Q: What does r²SCAN+rVV10 give for MgHg2S3 (space group Imm2)?
A: The formation energy per atom is -0.67 eV atom⁻¹.

Task: estimate the r2SCAN meta-GGA result for KIn2O3 (space group I4/mmm).
Answer: formation energy per atom -1.63 eV atom⁻¹

Task: estimate the r2SCAN meta-GGA result for MgAl2Si6 (space group Pm).
Answer: formation energy per atom 0.10 eV atom⁻¹

Task: estimate the r2SCAN meta-GGA result for NbW3 (space group R-3m).
Answer: formation energy per atom -0.05 eV atom⁻¹

Q: What does r2SCAN meta-GGA give for Mg2Re4Si5 (space group Ibam)?
A: The formation energy per atom is -0.25 eV atom⁻¹.

Q: What does r²SCAN+rVV10 give for Bi2O5 (space group C2/c)?
A: The formation energy per atom is -0.81 eV atom⁻¹.

Q: What does r2SCAN meta-GGA give for LiAl3GeSb2 (space group P3m1)?
A: The formation energy per atom is -0.29 eV atom⁻¹.

Task: estimate the r2SCAN meta-GGA result for TlSbO2 (space group I-4).
Answer: formation energy per atom -1.18 eV atom⁻¹

Q: What does GGA-PBEsol give for Sr2Y3N4 (space group R-3m)?
A: The formation energy per atom is -1.40 eV atom⁻¹.

Task: estimate the r2SCAN meta-GGA result for Tm5Pb3Ge (space group C2/m).
Answer: formation energy per atom -0.75 eV atom⁻¹

Task: estimate the r2SCAN meta-GGA result for Ag3CrO4 (space group C2).
Answer: formation energy per atom -0.91 eV atom⁻¹

Task: estimate the GGA-PBEsol result for NiPt2Al6 (space group P-3m1).
Answer: formation energy per atom -0.72 eV atom⁻¹

Task: estimate the r2SCAN meta-GGA result for BaSr2SbN (space group P63/mmc).
Answer: formation energy per atom -1.11 eV atom⁻¹

Task: estimate the r²SCAN+rVV10 result for ZnBe3Se4 (space group Pmn21).
Answer: formation energy per atom -0.90 eV atom⁻¹

Task: estimate the GGA-PBEsol result for V3SiB4 (space group Pmmm).
Answer: formation energy per atom -0.72 eV atom⁻¹

Q: What does r2SCAN meta-GGA give for Re4O (space group P-3m1)?
A: The formation energy per atom is -0.50 eV atom⁻¹.

Q: What does r²SCANh give for SrBi2O6 (space group P-31m)?
A: The formation energy per atom is -1.45 eV atom⁻¹.

Q: What does r²SCAN+rVV10 give for Ag3ZrTeI5 (space group Cm)?
A: The formation energy per atom is -0.53 eV atom⁻¹.

Task: estimate the r2SCAN meta-GGA result for CaAl2C2 (space group Pnma).
Answer: formation energy per atom -0.27 eV atom⁻¹

Q: What does r2SCAN meta-GGA give for Sc2PS (space group P4/mmm)?
A: The formation energy per atom is -1.97 eV atom⁻¹.

Q: What does r²SCAN+rVV10 give for epsilon-In2S3?
A: The formation energy per atom is -0.76 eV atom⁻¹.
In experiments on In2S3 (I41/amd), the formation enthalpy is -360 kJ/mol (298 K, thermochemical tables).

Task: estimate the r2SCAN meta-GGA result for Li4Pd (space group I4/m).
Answer: formation energy per atom -0.20 eV atom⁻¹

Task: estimate the r2SCAN meta-GGA result for Be2GeSiP4 (space group Pc).
Answer: formation energy per atom -0.40 eV atom⁻¹

Q: What does r2SCAN meta-GGA give for Mg2SnO4 (space group Cmmm)?
A: The formation energy per atom is -2.39 eV atom⁻¹.

Q: What does r2SCAN meta-GGA give for MgGa3GeN5 (space group C2221)?
A: The formation energy per atom is -0.66 eV atom⁻¹.

Q: What does HSE06 hybrid DFT give for LiGaO2 (space group P41212)?
A: The formation energy per atom is -2.10 eV atom⁻¹.

Q: What does r2SCAN meta-GGA give for ScHfN2 (space group P4/nmm)?
A: The formation energy per atom is -2.09 eV atom⁻¹.

Q: What does HSE06 hybrid DFT give for zinc-blende ZnSe?
A: The formation energy per atom is -0.88 eV atom⁻¹.
When it is measured, the formation enthalpy is -163 kJ/mol (298 K).

Task: estimate the r²SCAN+rVV10 result for ThMo6Se8 (space group R-3).
Answer: formation energy per atom -0.86 eV atom⁻¹

Task: estimate the r2SCAN meta-GGA result for DyNi2B2C (space group I4/mmm).
Answer: formation energy per atom -0.58 eV atom⁻¹

Task: estimate the r2SCAN meta-GGA result for Y4PtGa12 (space group Im-3m).
Answer: formation energy per atom -0.67 eV atom⁻¹

Task: estimate the r²SCAN+rVV10 result for InSb3O6 (space group P21/c).
Answer: formation energy per atom -1.50 eV atom⁻¹